DFT results

DFT (LDA) predicts that SnGe3SSe3 (Pm) has a lowest zone-center optical phonon frequency (negative if imaginary) of 41.32 cm^-1. DFT (r2SCAN) gives CdHgS2 (P3m1) a mean atomic volume of 26 Å^3/atom. HSE06@PBE gives Li2PNO2 (Cmc21) a theoretical lowest direct bandgap of 7.463 eV. DFT (PBEsol) gives InB2N3 (Cmc21) (+1.5% biaxial strain in the (100) plane) a distance from indium to the furthest atom in its first coordination sphere of 2.379 Å and a strain along the (100) plane normal of -0.535 %. revTPSS predicts that In4Ga2Sb3As3 (Cm) (remark: doubtful: it includes the strain energy of another functional's geometry) has a formation enthalpy of -0.1 eV atom⁻¹. DFT (LDA) predicts that PbSnSTe (C2/m) (uniaxial strain ∥ [010]: -1%) has a mean atomic volume of 27 Å^3/atom. DFT (PBE) predicts that Ru2Cu5Al5 (R3) (+2% biaxial strain in the (0001) plane, other dimensions held) has a density of states within about 0.4 eV of the Fermi energy of 0.452 states/eV per atom, an elastic strain energy of 9.186 meV per atom and an average in-plane normal stress (+ tensile, − compressive) of 5.238 GPa. DFT (PBE) predicts that Li6SbBi (R-3m) ((0001)-plane biaxial strain: -0.5%) has a hole effective mass m_h* harmonically averaged over directions of 0.210 m₀, an elastic strain energy of 0.260 meV per atom and an average in-plane normal stress (+ tensile, − compressive) of -0.459 GPa. mBJ predicts that InGaAl2O6 (Cm) (+4.5% biaxial strain in the (010) plane) (remark: doubtful) has a hole effective mass m_h* harmonically averaged over directions of 2.411 m₀. DFT (LDA) gives RbBe2BO3F2 (R32) (-3% uniaxial strain along [0001], other dimensions held) a hole effective mass m_h* harmonically averaged over directions of 2.537 m₀. DFT (PBEsol) predicts that LiO4I (I41/a) has a mean atomic volume of 12 Å^3/atom. When LiO4I (P21/c) is measured, the volume is 14.40 Å³/atom (diffraction). r2SCAN+D3(BJ) gives Cd2SnZnO4 (cadmium tin zinc oxide) (Pm) a formation enthalpy of -1.3 eV atom⁻¹. rev-vdW-DF2 gives LiAuTaCl6 (lithium gold tantalum chloride) (R3) a mean atomic volume of 23 Å^3/atom. HSE06@PBE predicts that MgTe (magnesium telluride) (P63mc) (uniaxial strain ∥ [11-20]: +3%) has a theoretical lowest direct bandgap of 3.146 eV. Experimentally, unstrained MgTe (F-43m) has a band gap of 3.6 eV. RPBE predicts that InGaZnO4 (indium gallium zinc oxide) (R3m) ((0001)-plane biaxial strain: -1.6%) has a theoretical lowest direct bandgap of 1.336 eV. Experimentally, unstrained InGaZnO4 (R-3m) has a band gap of 3.5 eV (single crystal). SCAN predicts that tetragonal BaTiO3 (P4mm) (pressure: 2 GPa) has a theoretical bandgap energy of 2.2 eV. Experiment gives BaTiO3 (perovskite, P4mm) at ambient pressure a band gap of 3.3 eV (approximate).